When Ag2SO4 (Fddd) is measured, the optical gap is 3.86 eV (at room temperature, by diffuse reflectance, on a polycrystalline sample). At the HSE06 level, orthorhombic silver sulphate in #70 shows a calculated smallest valence-to-conduction band separation at the same k-point of 3.29 eV and a calculated fundamental gap including spin–orbit effects of 2.99 eV.